{"compound": "GeKO", "space_group": "I4/mmm, tetragonal", "method": "DFT (PBEsol)", "density of states within about 0.2 eV of the Fermi level [states/eV per atom]": 0.306}
{"compound": "Ga7InS3Se5", "space_group": "P3m1, trigonal", "system": "-1.5% biaxial strain in the (0001) plane", "method": "r2SCAN+D3(BJ)", "volume [Å³/atom]": 23.4}
{"compound": "Pb2Se3Sr", "space_group": "Immm, orthorhombic", "method": "DFT (PBEsol)", "bulk modulus [GPa]": 51}
{"compound": "Bi3In2Sb", "space_group": "P-6m2, hexagonal", "system": "-4.5% uniaxial strain along [0001]", "method": "r2SCAN meta-GGA", "remark": "doubtful: the k-mesh, or the interpolation on it, may be too coarse", "lattice constant a [Å]": 5.737, "lattice constant c [Å]": 6.212, "density [g/cm³]": 9.175, "mean distance to the nearest neighbour [Å]": 3.098, "shortest distance from Bi to its first shell of neighbours [Å]": 3.106, "longest distance from Bi to its first shell of neighbours [Å]": 3.663}
{"compound": "Ru7Si2O12", "space_group": "C2/c", "method": "HSE06 hybrid DFT", "density of states within about 0.4 eV of the Fermi level [states/eV per atom]": 0.128}
{"compound": "HfS3", "space_group": "P21/m, monoclinic", "system": "-0.5% uniaxial strain along [010]", "method": "SCAN0", "calculated band gap [eV]": 2.81, "measured": "unstrained HfS3 (ZrSe3 type, P21/m): optical gap 2.8 eV (optical absorption)"}
{"compound": "Cd2Pb3Sn3S8", "space_group": "Pmm2", "system": "+1% uniaxial strain along [100]", "method": "r2SCAN meta-GGA", "lattice constant a [Å]": 4.127, "lattice constant b [Å]": 11.60, "lattice constant c [Å]": 8.187, "density [g/cm³]": 6.184, "mean distance to the nearest neighbour [Å]": 2.816, "shortest distance from Sn to its first shell of neighbours [Å]": 2.791}
{"compound": "B4Ga3N4P3", "space_group": "R3m, rhombohedral", "method": "r2SCAN+rVV10", "formation energy [eV/atom]": -0.27}
{"compound": "Co4FeMn5", "space_group": "P4/mmm, tetragonal", "method": "SevenNet-l3i5 (machine-learned potential)", "formation energy [eV/atom]": 0.04}
{"compound": "NbS8WZr2", "space_group": "Imm2, orthorhombic", "method": "r2SCAN+D3(BJ)", "density of states within about 0.4 eV of the Fermi level [states/eV per atom]": 0.261}
{"compound": "Sr2BiSbO2Te3", "space_group": "Cm", "method": "SevenNet-l3i5 (machine-learned potential)", "volume [Å³/atom]": 28.7}
{"compound": "Ta4W5", "space_group": "P-3m1, trigonal", "method": "EAM (force field)", "shear modulus (Hill average) [GPa]": 109.9, "Young's modulus (Hill average) [GPa]": 287.3, "elastic constant C11 [GPa]": 405.7, "elastic constant C12 [GPa]": 178.6, "elastic constant C13 [GPa]": 165.0, "elastic constant C33 [GPa]": 409.4}
{"compound": "LaOS", "space_group": "Cmce, orthorhombic", "method": "TASK", "calculated band gap [eV]": 2.29, "measured": "optical gap 2.56 eV (the onset of absorption within the sulphur pairs, at an unstated temperature, by diffuse reflectance, on a powder)"}
{"compound": "Hg2SSe2Sn2Te", "space_group": "Cm, monoclinic", "method": "rev-vdW-DF2", "density of states within about 0.2 eV of the Fermi level [states/eV per atom]": 0.242}
{"compound": "La3MgRu", "space_group": "Pm-3m, cubic", "system": "+1% biaxial strain in the (001) plane", "method": "MS1", "density of states within about 0.2 eV of the Fermi level [states/eV per atom]": 0.919, "energy relative to the unstrained cell [meV/atom]": 1.340, "mean in-plane stress, positive in tension [GPa]": 0.806}
{"compound": "Ge4Ni4Ti3", "space_group": "Immm, orthorhombic", "system": "at 9 GPa", "method": "r2SCAN meta-GGA", "longest distance from Ni to its first shell of neighbours [Å]": 2.729, "change in volume [%]": -4.666}